Compound & Symmetry & System & lab value & Functional & Remark & Result \\
\hline
La5Ni2Pd2In & P2/m & - & - & DFT (r2SCAN) & - & bulk modulus 61 GPa \\
SrW$_{6}$O$_{12}$ & R$\bar{3}$ & - & - & DFT (r2SCAN) & - & volume 12.3 Å³/atom \\
Mg$_{4}$TiO$_{5}$ & I4/mmm & - & - & DFT (r2SCAN) & - & volume 9.5 Å³/atom \\
monoclinic Bi2Li2RbSbSe3S3 & C2/m, No. 12 & - & - & hybrid DFT (HSE06) & - & calculated least direct gap 1.92 eV; calculated band gap with spin-orbit coupling 1.31 eV \\
SmRu$_{2}$Si$_{2}$ (103) surface & P2$_{1}$/m & - & - & DFT (r2SCAN) & - & surface energy 1.74 J/m2 \\
La2Cu2Pb & Cmmm & - & - & DFT (r2SCAN) & - & volume 24.9 Å³/atom \\
MgHfF$_{6}$ & R$\bar{3}$ & - & - & r²SCAN+U, scaled to measurement & - & energy of Mn²⁺'s emission from r2SCAN+U 2.13 eV \\
Sc3NiSi3 & C2/m & (20-1) surface, no spin & - & DFT (r2SCAN) & - & work function 3.02 eV \\
Cu$_{2}$Te$_{3}$ & C2/m & - & - & r²SCAN+rVV10 & - & volume 22.9 Å³/atom \\
Li$_{2}$Mg$_{11}$Cd$_{4}$Ge$_{2}$Te$_{18}$ (301) surface & C222 & - & - & DFT (r2SCAN) & - & surface energy 0.30 J/m2 \\
ErScNi (102) surface & Pmc2$_{1}$ & without spin polarization & - & DFT (r2SCAN) & - & surface energy 1.34 J/m2 \\
Ti$_{2}$BiO & Cmmm & - & - & DFT (r2SCAN) & - & volume 19.9 Å³/atom \\
Hf$_{2}$Nb$_{2}$C$_{3}$As & P6$_{3}$/mmc & - & - & DFT (PBEsol) & - & shear modulus 148 GPa; Young's modulus 369 GPa \\
Lu5Pd2Cu & I4/mcm & - & - & DFT (r2SCAN) & - & density 10.45 g/cm³; energy above competing phases 52 meV/atom; cohesive energy 4.71 eV/atom; states at Fermi level 0.79 per eV per atom \\
MnNi$_{2}$Al$_{3}$ & P$\bar{3}$m1 & - & - & DFT (r2SCAN) & - & largest atomic moment 3.36 μB; magnetisation 0.00 T; size of the spin polarisation at Fermi level 0.00 %; lead of parallel spins over the best other order -31 meV per magnetic atom \\
LiPr$_{2}$Ni$_{2}$ & Immm & - & - & DFT (r2SCAN) & - & volume 21.0 Å³/atom \\
TiV$_{4}$MoO$_{9}$ (01$\bar{1}$2) surface & P$\bar{3}$ & - & - & DFT (r2SCAN) & on (01−12), next to Mo and O & barrier to splitting gaseous H2 in r2SCAN 0.07 eV; barrier to splitting adsorbed H2 in r2SCAN 0.48 eV; transition-state energy for splitting H2 in r2SCAN 0.07 eV; energy of H2's fragments side by side in r2SCAN -0.37 eV \\
KNaTiO2(O2) & C2/c & - & - & DFT (r2SCAN) & - & hole self-trapping energy 1.21 eV; depth of the self-trapped hole's level 2.62 eV \\
Mg$_{2}$Ti$_{3}$Pt$_{23}$ & R$\bar{3}$m & - & - & DFT (r2SCAN) & - & formation energy -0.59 eV/atom \\
V$_{2}$Mn$_{3}$As$_{3}$ (0001) surface & P6$_{3}$/mcm & - & - & r²SCAN+rVV10 & - & surface energy 0.91 J/m2 \\
Ta4MnSi2P & I4/mcm & - & - & DFT (r2SCAN) & - & largest atomic moment 2.51 μB; magnetisation 0.00 T; size of the spin polarisation at Fermi level 0.00 %; lead of parallel spins over the best other order -47.7 meV per magnetic atom \\
CaNb$_{3}$O$_{6}$ & P6$_{3}$22 & - & - & DFT (r2SCAN) & - & volume 13.4 Å³/atom \\
Hg$_{4}$Ge$_{23}$ (111) surface & Pm$\bar{3}$n & - & - & DFT (r2SCAN) & may be polar & surface energy 0.85 J/m2 \\
InGaN2 & P-4m2 & - & In0.5Ga0.5N (alloy, wurtzite, P63mc): band gap = 1.75 eV (film, 295 K, optical absorption) & hybrid DFT (HSE06) & - & calculated least direct gap 1.11 eV; calculated band gap with spin-orbit coupling 1.11 eV; density 6.63 g/cm³; energy above competing phases 96 meV/atom \\